DFT results

Bi4AlB11S24 (P1, no. 1) | r2SCAN+rVV10 | average volume per atom 21.9 A^3/atom
Y3InSb4O16 (P2/c, no. 13) | HSE06 | average volume per atom 12.5 A^3/atom
KBeScTe3 (Cmcm, no. 63) | r2SCAN | average volume per atom 30.2 A^3/atom
Na2Si3O7 (Cmc2_1, no. 36) | r2SCAN+rVV10 | average volume per atom 13.6 A^3/atom
Na2RuONCl5 (Pmn2_1, no. 31) | r2SCAN | average volume per atom 22.5 A^3/atom
2H-CuScO2 (P63/mmc) | r2SCAN | average volume per atom 12.7 A^3/atom; vs measured: volume = 12.79 Å³/atom (300 K, diffraction)
Sr2Pd (Pa-3, no. 205) | r2SCAN | average volume per atom 36.0 A^3/atom
PdBrF (P3m1, no. 156) | rev-vdW-DF2 | average volume per atom 20.6 A^3/atom